{"compound": "In4GaAs5", "space_group": "Imm2", "method": "LDA", "formation enthalpy [eV atom⁻¹]": -0.2}
{"compound": "demicheleite-(I) (BiSI)", "space_group": "No. 62", "measured": "formation enthalpy -116.3 kJ/mol (powder, 298 K, decomposition pressure measurements)", "method": "BLYP", "remark": "doubtful: it includes the strain energy of another functional's geometry", "formation enthalpy [eV atom⁻¹]": -0.4}
{"compound": "GdInO₃", "space_group": "No. 12", "method": "PBE", "formation enthalpy [eV atom⁻¹]": -2.4}
{"compound": "Al₆As₂PSb₃", "space_group": "No. 8", "method": "PET-OMat-S (machine-learned potential)", "formation enthalpy [eV atom⁻¹]": -0.3}
{"compound": "B₂NP", "space_group": "No. 160", "method": "PET-OMAD-S (machine-learned potential)", "formation enthalpy [eV atom⁻¹]": -0.4}
{"compound": "Cs₂SnI₆", "space_group": "No. 225", "method": "r2SCAN", "remark": "doubtful: it includes the strain energy of another functional's geometry", "formation enthalpy [eV atom⁻¹]": -1.2}
{"compound": "KPt₂Se₃", "space_group": "No. 166", "method": "LDA", "remark": "doubtful: it includes the strain energy of another functional's geometry", "formation enthalpy [eV atom⁻¹]": -0.6}
{"compound": "3R-MoS₂", "system": "2D form, thickness 1 layer", "method": "PBE+D3(BJ)", "formation enthalpy [eV atom⁻¹]": -0.9}
{"compound": "CuAlSnO4", "space_group": "Imma", "method": "PBEsol", "remark": "doubtful: it includes the strain energy of another functional's geometry", "formation enthalpy [eV atom⁻¹]": -1.7}
{"compound": "In2Al4As3P3", "space_group": "P3m1", "method": "r2SCAN", "remark": "doubtful: it includes the strain energy of another functional's geometry", "formation enthalpy [eV atom⁻¹]": -0.5}
{"compound": "BN", "space_group": "No. 187", "system": "2D form, thickness 1 layer", "method": "PET-MAD-S 1.6 (machine-learned potential)", "remark": "doubtful: it includes the strain energy of another functional's geometry", "formation enthalpy [eV atom⁻¹]": -1.4}
{"compound": "Co₅PdNi₄", "space_group": "No. 156", "method": "PBEsol", "formation enthalpy [eV atom⁻¹]": 0.0}
{"compound": "Ga₂Ta₃", "space_group": "No. 127", "method": "RPBE", "remark": "doubtful: it includes the strain energy of another functional's geometry", "formation enthalpy [eV atom⁻¹]": -0.2}
{"compound": "YInScAlO₆", "space_group": "No. 146", "method": "PBEsol", "formation enthalpy [eV atom⁻¹]": -3.0}
{"compound": "GaTe", "space_group": "No. 140", "measured": "GaTe (C2/m): formation enthalpy -78 kJ/mol (298 K, calorimetry)", "method": "r2SCAN", "formation enthalpy [eV atom⁻¹]": -0.2}
{"compound": "TiW₂NiGe₈", "space_group": "No. 6", "method": "PBEsol", "formation enthalpy [eV atom⁻¹]": -0.1}